ordered PbZr$_{0.5}$Ti$_{0.5}$O$_{3}$ [P4mm, No. 99], under uniaxial strain of -0.8% in the [100] direction | PET-OMat-S (machine-learned potential) | mean atomic volume: 14.3 Å³/atom
hcp Ag | MACE-MPA-0 (machine-learned potential) | mean atomic volume: 18.0 Å³/atom; vs experimental value: volume 17.81 Å³/atom (diffraction)
2H-WSSe [P6$_{3}$mc, No. 186] | CHGNet 0.3.0+D3(BJ) (machine-learned potential) | mean atomic volume: 18.6 Å³/atom
ordered W$_{0.5}$Mo$_{0.5}$Te$_{2}$ [P-6m2, No. 187], external pressure of 4 GPa | LDA | mean atomic volume: 22.2 Å³/atom